First-principles data

Calculations on a 2D sheet of BN with r2SCAN yield a computed minimum vertical band gap of 5.429 eV. With PBE, we obtain for cubic pyrochlore Cd2Nb2O7 a computed minimum vertical band gap of 2.465 eV. Calculations on CsAuSe (space group #63) (under uniaxial strain of +3.6% in the [100] direction) with HSE06@PBE yield a computed minimum vertical band gap of 2.744 eV. Calculations on TiGeO4 (space group #65) (lattice parameters set to SnGeO4 values) with HSE06 yield a computed minimum vertical band gap of 2.385 eV. Calculations on wurtzite ZnS (space group P63mc) with GW (G0W0@PBE) yield a computed minimum vertical band gap of 3.217 eV. In the lab, ZnS (P63mc) shows a band gap of 3.87 eV. Calculations on Ga5AlN6 (space group #157) with optB88-vdW yield a computed minimum vertical band gap of 2.161 eV. With WC, we obtain for TlScF4 (space group #123) (under uniaxial strain of +3% in the [001] direction) a computed minimum vertical band gap of 4.416 eV. Calculations on Hg2TiSe4 (space group I-4) with LDA yield a computed minimum vertical band gap of 1.076 eV.